Simulation summary

* Sb$_{2}$Se in C2/m: MACE-MPA-0 (machine-learned potential) (remark: doubtful: it relaxed to a cell whose proportions differ from the given one's by over 8%) ΔH$_{f}$ 0.0 eV per atom
* sodium yttrium oxide in I4$_{1}$/amd: PBEsol ΔH$_{f}$ -2.9 eV per atom
* IrPt$_{2}$NiAl$_{4}$ intermetallic in Cmmm: PBEsol ΔH$_{f}$ -0.9 eV per atom
* Ba$_{3}$As$_{2}$Bi in P-62m: AM05 ΔH$_{f}$ -1.0 eV per atom
* yttrium indium zirconium telluride (Y$_{3}$In$_{3}$ZrTe$_{8}$) in R-3m: MS2 (remark: doubtful: it includes the strain energy of another functional's geometry) ΔH$_{f}$ -1.0 eV per atom
* magnesium silver phosphide (MgAg$_{5}$P) in P4/mmm: r2SCAN ΔH$_{f}$ 0.0 eV per atom
* CrRh$_{2}$Sn intermetallic in Fm-3m: RPA@PBEsol (remark: doubtful: it includes the strain energy of another functional's geometry) ΔH$_{f}$ -0.3 eV per atom
* lithium iron selenide (LiFeSe$_{2}$) in P6$_{3}$mc: r2SCAN (remark: doubtful: it includes the strain energy of another functional's geometry) ΔH$_{f}$ -0.6 eV per atom
* hexachlorobenzene (C$_{6}$Cl$_{6}$): HSE06+D3(BJ) (remark: doubtful: it includes the strain energy of another functional's geometry) ΔH$_{f}$ -0.1 eV per atom; vs experiment: formation enthalpy = -127.6 kJ/mol (298 K, quoted from CRC Handbook)
* Y$_{2}$Ga$_{2}$Ge$_{2}$N in I4/mmm: PET-MAD-S 1.6 (machine-learned potential) ΔH$_{f}$ -0.7 eV per atom
* Co$_{3}$Cu$_{4}$ intermetallic in R3m: PBEsol ΔH$_{f}$ 0.1 eV per atom
* Mg$_{6}$Ir$_{2}$Ag intermetallic in P-3m1: LDA (remark: doubtful: it includes the strain energy of another functional's geometry) ΔH$_{f}$ -0.3 eV per atom